Calculated properties

La₃Mn₂Sb₃O₁₄ (space group No. 166), Ge on the Sb site, sublattice concentration 1/6 | DFT-r2SCAN | lattice constant a 7.502 Å | lattice constant c 17.69 Å | mean distance from the doped site to its 6 nearest neighbours 1.932 Å | change in volume per atom -2.463 %
iridium tetrafluoride (IrF₄) (space group No. 43), (010) face, d_slab = 11.9 Å | PET-OMat-S (machine-learned potential) | surface energy 0.59 J/m²
Al3GaSi2O10 (space group Cm) | DFT-r2SCAN | volume 9.4 Å³ per atom
BaIrP (space group No. 198), neutral Xe in an interstitial position, relative to the pure elements, supercell of 48 atoms | DFT-PBEsol | formation energy 7.35 eV
YCuMnTe₃ (space group No. 63) | rVV10 | formation energy -0.53 eV per atom
Ti4CO (space group I41md), (110) surface, 7.4 Å film | HISS | work function 3.13 eV
Na₆FeS₄ (space group No. 186), Sb on the Fe site, sublattice concentration 1/4 | DFT-r2SCAN | net spin moment of the cell 11 μB | largest spin moment on one atom 3.207 μB
ZrCuGaGe (space group No. 129), Zn on the Cu site, sublattice concentration 1/8 | DFT-HSE06 | substitution energy -0.02 eV
Co2PdNi (space group P-6m2), neutral C interstitial, 36-atom cell | SCAN+rVV10 | density of states within about 0.4 eV of the Fermi level 0.935 states/eV per atom | spin polarisation near the Fermi level -65.82 % | largest spin moment on one atom 2.049 μB
ScBiSb2Se6 (space group Cm) | SG4 (remark: doubtful) | mean electronic relative permittivity 14.85 | long-wavelength refractive index (mean over directions) 3.854
monoclinic digallium triselenide | DFT-HSE06 | theoretical band gap 2.14 eV; vs measured: band gap 1.96 eV (β, 300 K, indirect, electroabsorption)
K2RuO2F4 (space group C2/m) | DFT-HSE06 | theoretical widest gap near the Fermi level 3.126 eV | theoretical gap between filled and empty levels 3.126 eV
Zr₃O, thin (112̄0)-oriented layer, ~11 Å thick, outermost Zr replaced by Sn | DFT-HSE06 | theoretical band gap 0.00 eV
ScSiSe₃ (space group No. 148) | DFT-r2SCAN | hole mass (harmonic mean over directions) 2.196 m_e
MnCuFe₈Pd₄Ni₂ (space group No. 139) | TASK | density of states within about 0.4 eV of the Fermi level 0.643 states/eV per atom | spin polarisation near the Fermi level -60.98 % | largest spin moment on one atom 3.405 μB
K₂HfHF₅ (space group No. 38) | DFT-PBEsol | mean electronic relative permittivity 2.597 | long-wavelength refractive index (mean over directions) 1.612
Pt₂Ni₃Cu₅ (space group No. 187) | DFT-PBEsol | lattice constant a 2.591 Å | lattice constant c 20.74 Å
ZrPd₇As₂ (space group No. 69), Au on the Pd site (12-fold site), sublattice concentration 1/21 | r2SCAN+SOC (remark: doubtful: it includes the strain energy of another functional's geometry) | substitution energy 0.62 eV
Cu₄TiSiSe₂Te₄ (space group No. 8) | DFT-r2SCAN (remark: doubtful: the cell and its end members may not have kept one structure) | energy of mixing from Cu2TiSeTe2 and Cu2SiSeTe2 in the Cmc21 structure 62.77 meV/atom
Ta₆Mo₅Co (space group No. 71), neutral C in an interstitial position, relative to the pure elements, supercell of 24 atoms | DFT-r2SCAN | formation energy -0.03 eV
Ba₄SnGe₃O₁₂ (space group No. 1) | DFT-HSE06 | formation energy -2.34 eV per atom
RbGeFBr₂ (space group No. 11), Bi on the Ge site, sublattice concentration 1/6 | DFT-HSE06 | substitution energy 1.28 eV
MgZrRh (space group No. 129) | DFT-HSE06 (remark: doubtful: it includes the strain energy of another functional's geometry) | formation energy -0.65 eV per atom
V₃W₆Cr₂, thin (110)-oriented layer, around 8 Å in thickness, indices relative to the ordered structure's axes, outermost Cr exchanged for Mo | PBEsol+DMFT | largest lasting moment of a d shell in the paramagnet 0.299 μB | largest instantaneous moment of a d shell 1.951 μB | mass enhancement of the quasiparticles 1.137
In8Te3Se3S2 (space group Pm), neutral S-on-In antisite (site 8 of 8), 32-atom cell | DFT-r2SCAN | net spin moment of the cell 1 μB | largest spin moment on one atom 0.429 μB
tellurium dioxide (TeO₂) (space group No. 19), Si on the Te site, sublattice concentration 1/8 | DFT-r2SCAN | theoretical widest gap near the Fermi level 3.397 eV | theoretical gap between filled and empty levels 3.397 eV; vs measured: TeO2 (P41212): optical gap 3.69 eV (from a Tauc plot for an indirect gap, at room temperature, by diffuse reflectance, on a powder)
InGaNAs (space group No. 160) | TM (remark: doubtful: it includes the strain energy of another functional's geometry) | formation energy 0.05 eV per atom
pyrite-type SiN₂, (110) face, d_slab = 6.3 Å | DFT-PBEsol | surface energy 4.57 J/m²
Pd₃Cu (space group No. 194), (0001) face, d_slab = 11.1 Å | DFT (LDA) | work function 5.52 eV
Mg4Cu2Zn (space group R-3m) | DFT (LDA) | density of states within about 0.2 eV of the Fermi level 0.298 states/eV per atom
MoP (space group P3m1), Al substituting for Mo, 1 in 18 | PET-MAD-S 1.6 (machine-learned potential) | substitution energy 1.89 eV
AgSn₄ (space group No. 125) | PET-MAD-S 1.6 (machine-learned potential) | formation energy 0.15 eV per atom